Simulation summary

With PET-MAD-S 1.6 (machine-learned potential), we obtain for SnInSb2 [#65] (remark: without LO-TO splitting) a maximum zone-center phonon frequency (no LO-TO splitting) of 126 1/cm. With r²SCAN, we obtain for SnGe12Si3 [#156] (remark: without LO-TO splitting) a maximum zone-center phonon frequency (no LO-TO splitting) of 398 1/cm. With r2SCAN+D3(BJ), we obtain for CaClI [C2/m] (+1.5% uniaxial strain along [001]) (remark: without LO-TO splitting) a maximum zone-center phonon frequency (no LO-TO splitting) of 240 1/cm. Calculations on Ga5InP3Sb3 [#156] (lattice parameters set to InAl5P3Sb3 values) with HSE06 (remark: without LO-TO splitting) yield a maximum zone-center phonon frequency (no LO-TO splitting) of 360 1/cm. With r²SCAN, we obtain for Ga4Pb3MgO10 [#1] (remark: without LO-TO splitting) a maximum zone-center phonon frequency (no LO-TO splitting) of 722 1/cm. Calculations on CuIn2Co [#123] with SevenNet-0 (machine-learned potential) (remark: not the ground state; without LO-TO splitting) yield a maximum zone-center phonon frequency (no LO-TO splitting) of 175 1/cm. With BEEF-vdW, we obtain for AuBa [#166] (remark: without LO-TO splitting) a maximum zone-center phonon frequency (no LO-TO splitting) of 97 1/cm. Calculations on RbLiO [F-43m] with SevenNet-0 (machine-learned potential) (remark: without LO-TO splitting) yield a maximum zone-center phonon frequency (no LO-TO splitting) of 231 1/cm. With r²SCAN, we obtain for LaCaSe2 [#123] (remark: without LO-TO splitting) a maximum zone-center phonon frequency (no LO-TO splitting) of 189 1/cm. Calculations on rocksalt GaN [#225] ((110) plane strained biaxially by +1.5%) with HSE06 (remark: without LO-TO splitting) yield a maximum zone-center phonon frequency (no LO-TO splitting) of 245 1/cm. Measurements on unstrained GaN (F-43m) find a highest zone-centre phonon of 552 cm⁻¹. With rev-vdW-DF2, we obtain for W2Al [I4/mmm] (on the lattice of V2Al) (remark: without LO-TO splitting) a maximum zone-center phonon frequency (no LO-TO splitting) of 380 1/cm. With r²SCAN, we obtain for Mn3MgSeSTe2 [#6] (remark: not the ground state; without LO-TO splitting) a maximum zone-center phonon frequency (no LO-TO splitting) of 302 1/cm. Calculations on SnCdSr [#186] with MACE-MPA-0 (machine-learned potential) (remark: without LO-TO splitting) yield a maximum zone-center phonon frequency (no LO-TO splitting) of 136 1/cm. Calculations on Sn5Cu [#65] (lattice parameters set to AgSn5 values) with PET-OMat-S (machine-learned potential) (remark: without LO-TO splitting) yield a maximum zone-center phonon frequency (no LO-TO splitting) of 100 1/cm. Calculations on Ir4CaSrGe4 [#65] with MACE-MPA-0 (machine-learned potential) (remark: without LO-TO splitting) yield a maximum zone-center phonon frequency (no LO-TO splitting) of 227 1/cm. Calculations on ZnCoBa2O2Se2 [#156] (lattice parameters set to Sr2CoZnO2Se2 values) with HSE06 (remark: without LO-TO splitting) yield a maximum zone-center phonon frequency (no LO-TO splitting) of 658 1/cm.